Simulation summary

According to hybrid DFT (HSE06), PbTlSeBr (R3m) has a theoretical energy gap of 1.39 eV. According to DFT (PBEsol), Cs3RbK2BiAs (P3m1) (2 + 2 superlattice) has a cell volume per atom of 46.2 Å3/atom. At the HSE06+D3(BJ) level, a two-dimensional crystal of Co2AsTe2 (two layers, parallel, Te over Te) shows a theoretical energy gap of 0.00 eV. At the DFT (PBEsol) level, YLuNi4Sb2 (P-3m1) (2 + 2 superlattice) shows a cell volume per atom of 16.7 Å3/atom. At the DFT (r2SCAN) level, Ta3Pt (Pm-3n) shows a cell volume per atom of 17.3 Å3/atom. At the DFT (PBEsol) level, scandium niobate (ScNbO4) (P21212) shows a cell volume per atom of 11.6 Å3/atom. According to BEEF-vdW, Fe2GaGe (Fm-3m) has a density of states within about 0.4 eV of the Fermi energy of 1.007 states/eV per atom and a largest on-site spin moment of 0.038 μ_B. At the rev-vdW-DF2 level, a two-dimensional crystal of HfSSe (remark: doubtful) shows an ionization potential (IP) of 5.97 eV. At the DFT (r2SCAN) level, FePd5 (Cmmm) shows an E_form of -0.14 eV/atom. At the LAK level, a two-dimensional crystal of chromium sulfide chloride (CrSCl) (two layers, turned 180°, Cl over Cr) shows a largest on-site spin moment of 3.093 μ_B. According to LAK, Rh3Sn (Pm-3m) has a density of states within about 0.4 eV of the Fermi energy of 0.907 states/eV per atom. At the DFT (r2SCAN) level, CaPd2Al (Pmmn) shows an E_form of -0.79 eV/atom. At the r2SCAN+rVV10 level, HfZrFeNi (Amm2) shows an E_form of -0.16 eV/atom. According to rev-vdW-DF2, ordered SnZnTe0.5S0.5Se (P3m1) (1 + 1 superlattice) has an E_form of -0.37 eV/atom. At the rVV10 level, NbSeS (R3m) (2 + 2 superlattice) shows a density of states within about 0.4 eV of the Fermi energy of 0.747 states/eV per atom, a G_VRH of 24.47 GPa, an E_VRH of 62.96 GPa, an elastic stiffness constant C11 of 149.9 GPa, an elastic stiffness constant C12 of 53.36 GPa and an elastic stiffness constant C13 of 13.23 GPa. At the HSE06+D3 level, a two-dimensional crystal of ordered Ga0.5Al0.5Se0.5S0.5 (remark: doubtful) shows an ionization potential (IP) of 6.08 eV. At the DFT (PBEsol) level, L12 PtCo3 shows a net spin moment of 1.38 μ_B/atom. According to rSCAN, Hf3Nb3Si2 (R32) (1 + 1 superlattice) (remark: doubtful: it includes the strain energy of another functional's geometry) has an E_form of -0.31 eV/atom. At the OFR2 level, ordered Sr0.5Ca0.5Mg2InO (P4/mmm) (2 + 2 superlattice) (remark: doubtful: it includes the strain energy of another functional's geometry) shows an E_form of -1.07 eV/atom. According to OFR2, YPtSiGe (C2/m) (2 + 2 superlattice) (remark: doubtful: it includes the strain energy of another functional's geometry) has an E_form of -0.92 eV/atom. According to SOGGA, Ni8N (Fm-3m) has a net spin moment of 0.26 μ_B/atom. According to hybrid DFT (HSE06), MgZnC (P4/mmm) (4 + 4 superlattice) has a density of 4.562 g/cc, a mean distance to the closest neighbouring atom of 2.287 Å, a lattice parameter a of 3.746 Å, a unit cell dimension c of 21.10 Å, an avg. distance from Mg to its 4 NNs of 2.304 Å and an avg. distance from Zn to its 4 NNs of 2.278 Å. According to HSE06+D3, SnSeS (P3m1) (3 + 3 superlattice) has a theoretical energy gap of 1.41 eV. When SnSeS (alloy, P-3m1) is measured, the band gap is 1.59 eV (nanostructure, diffuse reflectance). According to DFT (r2SCAN), Si4N4SO (Cm) has an E_form of -1.49 eV/atom.